DFT results

| Compound | Symmetry | Case | Theory | Calculated smallest direct gap [eV] | lab value |
|---|---|---|---|---|---|
| Sr2InNbO6 | Fm-3m | - | LDA | 3.703 | - |
| rock-salt CaS | Fm-3m | - | LDA | 2.883 | smallest direct gap 5.3 eV |
| ZnIn2SnO6 | P-6m2 | at 10 GPa | HSE06 | 0.330 | - |
| WSSe | - | sheet | LDA | 1.823 | - |
| YAlO3 | R-3 | at 2 GPa | HSE06@PBE | 6.809 | - |
| anatase-type SnO2 | - | - | revPBE+D3(BJ) | 1.902 | SnO2 (rutile, P42/mnm): band gap 3.5 eV |
| scheelite SrWO4 | I4_1/a, #88 | at 5 GPa | HSE06@PBE | 6.340 | - |
| Pb3ZrTi2O9 | Pm, #6 | +4.5% shear strain between [100] and [010] | rSCAN | 2.696 | - |
| SiCO4 | P2_1, #4 | +2.4% biaxial strain in the (010) plane, other dimensions held | r2SCAN+D4 | 7.126 | - |
| marcasite-type FeP2 | Pnnm | +4.5% biaxial strain in the (001) plane, other dimensions held | HSE06 | 1.806 | - |
| CdS | P6_3mc, #186 | on the lattice of CdSe | LDA | 0.512 | unstrained CdS (P63mc): band gap 2.4 eV (295 K) |
| PbSiO4 | P2_1, #4 | - | PBE0 | 3.198 | - |
| CdI2 | - | 2D sheet, +2% biaxial strain in its plane | PW91 | 2.627 | - |
| LiAgSe | P4/nmm, #129 | +1% biaxial strain in the (001) plane | PBE0 | 2.522 | - |
| ordered Ga1.5Al0.5O3 | Cm, #8 | +1.5% uniaxial strain along [001], other dimensions held | GLLB-SC | 4.790 | Ga1.5Al0.5O3 (alloy, monoclinic beta, C2/m): band gap 5.15 eV (film, XPS energy loss onset) |
| TlCu3HfSe4 | P-43m, #215 | - | PBEsol | 1.784 | - |